Q: What does MACE-MPA-0 (machine-learned potential) give for NbCu3 [Pm-3m] (remark: without LO-TO splitting)?
A: The highest optical phonon frequency at Γ is 174 1/cm.

Q: What does r²SCAN give for HfFeCu4 [F-43m]?
A: The formation enthalpy is 0.0 eV atom⁻¹.

Q: What does HSE06 give for BeCdHgTe3 [P3m1]?
A: The formation enthalpy is -0.4 eV atom⁻¹.

Q: What does r²SCAN give for La4AgS7 [C2/m]?
A: The unit-cell parameter a is 15.37 Å, the lattice constant b is 4.892 Å, the lattice parameter c is 10.71 Å, the density is 4.866 g/cc, the average nearest-neighbor distance is 2.685 Å and the conventional unit cell angle β is 131.2 °.

Task: estimate the r²SCAN result for BaIrRh2In4 [R-3m] (+1.5% biaxial strain in the (11-20) plane).
Answer: volume per atom 23 Å³ per atom

Q: What does GGA-PBEsol give for NbIrCuAl [P42/mmc]?
A: The spectral reflectance at 589 nm is 49.75 %, the optical constant n at 589 nm is 3.267, the k at 589 nm is 2.793, the optical constant n at 193 nm is 1.720 and the k at 193 nm is 2.603.

Task: estimate the HSE06+D3 result for PF3 [Ama2] (+0.75% biaxial strain in the (100) plane).
Answer: unit-cell parameter a 7.985 Å, lattice constant b 8.197 Å, lattice parameter c 4.506 Å, density 1.981 g/cc, average nearest-neighbor distance 1.576 Å and shortest bond length from P to its first coordination sphere 1.575 Å

Task: estimate the HSE06 result for Ti2Fe2RhPtAl2 [P-4m2].
Answer: theoretical band gap E_g 0.0 eV

Q: What does PET-OMat-S (machine-learned potential) give for CsMnBr3 [P63/mmc] (-2% biaxial strain in the (0001) plane) (remark: not the ground state)?
A: The volume per atom is 34 Å³ per atom.
Experimentally, unstrained CsMnBr3 (P63/mmc) has a volume of 32.76 Å³/atom (diffraction).

Q: What does GGA-PBEsol give for Na2TlInBr4 [P-1]?
A: The formation enthalpy is -1.2 eV atom⁻¹.

Q: What does GGA-PBEsol give for LaTlSeTe [R3m]?
A: The volume per atom is 33 Å³ per atom.

Task: estimate the rVV10 result for C6H11NO2 [Pna21] (at 8 GPa).
Answer: theoretical band gap E_g 4.4 eV